Task: estimate the PBEsol result for AgCoFe₂ (space group Cmmm, orthorhombic) (remark: doubtful).
Answer: unit-cell parameter a 5.686 angstrom and b 12.98 angstrom

Q: What does PET-MAD-S 1.6+D3(BJ) (machine-learned potential) give for Ga₄InN₆Y (space group Cm, monoclinic) ((010) plane strained biaxially by +1.2%)?
A: The volume is 13.0 Å³ per atom.

Q: What does PBEsol give for chalcopyrite AlCuSe₂ ((001) plane strained biaxially by -1.5%)?
A: The energy difference ΔE with respect to the unstrained lattice is 2.559 meV/atom and the average in-plane normal stress (+ tensile, − compressive) is -1.262 GPa.

Q: What does HSEsol give for ordered Cd₀.₅Hg₀.₅Se (space group P4̄m2, tetragonal) (keeping the CdHgS₂ lattice)?
A: The calculated E_gap is 0.81 eV.

Task: estimate the HSE06@PBE result for ordered Zn₀.₅Hg₀.₅S₀.₇₅Se₀.₂₅ (space group Pmm2, orthorhombic) (ε_[100] = -0.8%, uniaxial).
Answer: calculated lowest direct band-gap energy E_dir 1.197 eV

Q: What does PBE+D3(BJ) give for ordered W₀.₅Mo₀.₅PBr (space group P6̄m2, hexagonal)?
A: The average DOS within approximately ±0.2 eV of the Fermi level is 0.918 states/eV per atom.

Task: estimate the PBE+U result for LiFeMnO4 (space group Imma).
Answer: magnetic moment per atom 0.29 μB/atom

Q: What does PW91 give for AlBP₂ (space group Pmma, orthorhombic)?
A: The calculated E_gap is 0.00 eV.

Q: What does PBE give for Mo₂N₄TaW (space group Pmm2, orthorhombic)?
A: The calculated E_gap is 0.00 eV.

Task: estimate the PET-MAD-S 1.6 (machine-learned potential) result for HfMoO₅ (space group C2, monoclinic) (remark: without LO-TO splitting).
Answer: top zone-centre optical mode 920 cm^-1

Task: estimate the PBE result for AgInLi₄Sn₂ (space group R3̄m, rhombohedral) (ε_[112̄0] = -1.5%, uniaxial).
Answer: unit-cell parameter a 4.746 angstrom, c-axis length 23.17 angstrom, mass density 5.454 g/cc, mean distance to the closest neighbouring atom 2.831 angstrom, smallest first-neighbour distance of silver 2.837 angstrom and maximum first-shell Ag–neighbour separation r_max 2.882 angstrom

Task: estimate the PBE result for ferroelectric LiO₃Ta (space group R3c, rhombohedral).
Answer: volume 10.8 Å³ per atom
Experimentally, it has a volume of 10.56 Å³/atom (diffraction).

Task: estimate the optB88-vdW result for Ba2ZrPbO6 (space group Fm-3m).
Answer: Poisson's ratio (Voigt–Reuss–Hill average) 0.251, longitudinal sound velocity v_l (polycrystalline) 5.815 km/s, S-wave velocity of the polycrystalline material 3.354 km/s and Debye temperature from elastic constants 442.4 K

Q: What does AM05 give for LuFe6Ge3Si3 (space group P-6m2) (spins ferromagnetic)?
A: The magnetic moment per atom is 0.51 μB/atom.

Task: estimate the SevenNet-0 (machine-learned potential) result for F₇HSr₃Zn (space group Amm2, orthorhombic).
Answer: lowest zone-center optical phonon frequency (negative if imaginary) -172.8 cm^-1

Q: What does MS2 give for PX-phase O₃PbTi?
A: The directional harmonic mean hole mass ⟨1/m_h*⟩⁻¹ is 1.180 mₑ.

Q: What does MACE-MPA-0 (machine-learned potential) give for Hf₃N₈Nb₅ (space group Fmm2, orthorhombic)?
A: The Hill-averaged shear modulus G_H is 167.8 GPa, the VRH Young's modulus is 429.8 GPa, the Poisson's ratio (Voigt–Reuss–Hill average) is 0.281, the longitudinal sound velocity v_l (polycrystalline) is 7.261 km/s, the S-wave velocity of the polycrystalline material is 4.010 km/s and the Debye temperature from elastic constants is 597.1 K.

Q: What does PBE give for Ag3Cu3Sn2 (space group Amm2) (+2% biaxial strain in the (010) plane, other dimensions held)?
A: The average DOS within approximately ±0.2 eV of the Fermi level is 0.305 states/eV per atom and the average in-plane normal stress (+ tensile, − compressive) is 3.297 GPa.

Q: What does r2SCAN give for HfO₂PbS (space group P4/mmm, tetragonal) (remark: doubtful)?
A: The directional harmonic mean hole mass ⟨1/m_h*⟩⁻¹ is 0.294 mₑ.

Q: What does PBEsol give for MnPb₂S₃ (space group C2/m, monoclinic)?
A: The max. atomic spin moment m_s is 4.162 Bohr magnetons.

Q: What does rVV10 give for CdI2-type GeSe₂ (keeping the SnSe₂ lattice)?
A: The average v_F is 3.426 10⁵ m/s, the elastic stiffness coefficient c11 is 48.89 GPa, the elastic stiffness coefficient c12 is 18.13 GPa, the elastic stiffness coefficient c13 is 11.96 GPa, the elastic stiffness coefficient c33 is -0.40 GPa and the elastic stiffness coefficient c44 is 1.59 GPa.

Q: What does PBEsol give for ordered Sc₀.₅In₀.₅N (space group R3̄m, rhombohedral)?
A: The total (electronic + ionic) dielectric constant is 42.9.

Q: What does PET-OMAD-S (machine-learned potential) give for ordered Sn₀.₄Si₀.₆C (space group R3m, rhombohedral)?
A: The Hill-averaged shear modulus G_H is 117.8 GPa, the VRH Young's modulus is 288.0 GPa, the elastic stiffness coefficient c11 is 340.2 GPa, the elastic stiffness coefficient c12 is 96.59 GPa, the elastic stiffness coefficient c13 is 66.43 GPa and the elastic stiffness coefficient c33 is 419.6 GPa.

Q: What does PBE give for ordered Ta₀.₂₅Nb₀.₇₅WMo (space group Cm, monoclinic) (ε_[100] = +3%, uniaxial)?
A: The maximum first-shell Ta–neighbour separation r_max is 2.839 angstrom and the mean transverse normal strain is -0.911 %.

Q: What does PBEsol give for Cu2GaAlO4 (space group P-3m1) (+3.6% biaxial strain in the (10-10) plane, other dimensions held)?
A: The calculated lowest direct band-gap energy E_dir is 1.618 eV.

Q: What does PET-OMat-S+D3(BJ) (machine-learned potential) give for C₂K₂Pt (space group P3̄m1, trigonal)?
A: The volume is 23.5 Å³ per atom.

Q: What does PBEsol+D3(BJ) give for a two-dimensional (2D) nanosheet of AlSe (uniaxial Δa/a_0 = +1.5%, with a the shortest lattice vector)?
A: The directional harmonic mean hole mass ⟨1/m_h*⟩⁻¹ is 0.812 mₑ, the energy difference ΔE with respect to the unstrained lattice is 1.300 meV/atom and the in-plane uniaxial stress (+ tensile, − compressive) is 0.643 N/m.

Q: What does rev-vdW-DF2 give for MoReS₃Se (space group Pmm2, orthorhombic)?
A: The unit-cell parameter a is 3.160 angstrom, the b is 12.50 angstrom, the c-axis length is 5.531 angstrom, the mass density is 6.951 g/cc, the mean distance to the closest neighbouring atom is 2.423 angstrom and the smallest first-neighbour distance of molybdenum is 2.396 angstrom.

Q: What does r²SCAN+D4 give for 3C-SiC (space group F-43m)?
A: The energy relative to the P63mc phase is -0.06 meV/atom.

Task: estimate the r2SCAN result for Ba₃HfO₉Ti₂ (space group P4/mmm, tetragonal).
Answer: electron effective mass m* 0.71 mₑ

Task: estimate the SevenNet-0 (machine-learned potential) result for Bi₂PbTe₄ (space group I4̄m2, tetragonal).
Answer: volume 37.8 Å³ per atom

Task: estimate the PET-OMat-S (machine-learned potential) result for CuN₂RbSc (space group P4̄m2, tetragonal).
Answer: B_0 53 GPa